DFT results

crystal; symmetry; system; expt.; method; remark; mean atomic volume [Å³/atom]
ReMoO6; Imma; at 4.5 GPa; -; PBEsol; -; 13.2
Ti3CN2; I4/mmm, No. 139; -; -; PBEsol; -; 9.5
KLaHf2O6; P4/mmm, No. 123; -; -; PBEsol; -; 13.6
CoNi3; I4/mmm; +3% uniaxial strain along [001]; -; MACE-MPA-0 (machine-learned potential); -; 11.1
MoSeS; P-3m1, No. 164; +3.6% biaxial strain in the (0001) plane; -; PBE+D3(BJ); -; 19.6
Sn3Ge3Si6N16; P1; -0.75% biaxial strain in the (010) plane; -; PET-OMat-S+D3(BJ) (machine-learned potential); -; 12.2
wurtzite CdSe; P63mc; -; volume = 28.05 Å³/atom (diffraction); PBEsol; -; 28.3
zincblende SnGe; -; -; -; rSCAN; -; 28.9
CdZnS2; Cm, No. 8; -; -; vdW-DF-cx; -; 22.4
L12 MgAg3; -; -; volume = 17.34 Å³/atom (diffraction); PBEsol; -; 17.0
MAX-phase Mo2GaC; -; +0.75% biaxial strain in the (0001) plane; -; PET-OMat-S (machine-learned potential); -; 13.6
Al3B5N8; Amm2; at 4 GPa; -; rev-vdW-DF2; -; 9.9
CsSb2Se6; Fd-3m, No. 227; at 4.5 GPa; -; CHGNet 0.3.0 (machine-learned potential); -; 29.6
ilmenite-type ZnSnO3; R-3; +1% biaxial strain in the (0001) plane; -; PET-OMat-S (machine-learned potential); -; 12.1
B2NAs; P-6m2, No. 187; -; -; LDA; -; 12.8
Ti4S5Se3; P3m1, No. 156; -; -; PBE+D3(BJ); -; 19.3
Rb2PbZnBr6; P4/mmm; at 1.5 GPa; -; PBE; -; 34.7
VSeTe; P-3m1, No. 164; -; -; rev-vdW-DF2; -; 22.8
BaSrNb2O6; P4/mmm, No. 123; -; -; r2SCAN; -; 13.5
PdNiCu4Ga4; P4mm, No. 99; -; -; SevenNet-0 (machine-learned potential); doubtful: it relaxed to a cell whose proportions differ from the given one's by over 8%; 13.5
melilite-type Ba2CdGe2O7; -; -; -; PET-MAD-S 1.6 (machine-learned potential); -; 17.3
antifluorite Mg2Sn; Fm-3m, No. 225; at 6 GPa; Mg2Sn (Fm-3m) at ambient pressure: volume = 25.73 Å³/atom (diffraction); SCAN; -; 23.1
TaNbMo2Al12; Pmmm, No. 47; -1.5% biaxial strain in the (001) plane; -; PBEsol; -; 14.9
Cu2Co3Ni3; R-3m, No. 166; -; -; EAM (force field); -; 11.4
Ta5Ni4Si4; I4/m, No. 87; -; -; PBE; -; 14.0
anatase TiO2; -; at 12 GPa; TiO2 (I41/amd) at ambient pressure: volume = 11.37 Å³/atom (298 K, diffraction); Buckingham (force field); -; 10.6
Ga2B2N3P; P3m1, No. 156; -; -; PBE+D3(BJ); -; 11.5
In2AsSb; P-4m2; -; -; r2SCAN; -; 31.8
EuSmCo10; Pmmm; -; -; PBE+U; -; 14.2
LaSi2TaO8; I-4m2, No. 119; at 7.5 GPa; -; SevenNet-0+D3(BJ) (machine-learned potential); -; 11.4
NaZnO4; P2/m, No. 10; +1.5% uniaxial strain along [010]; -; LDA; -; 10.2
MoReS4; R3m; at 4.5 GPa; -; PBE+D3(BJ); -; 15.9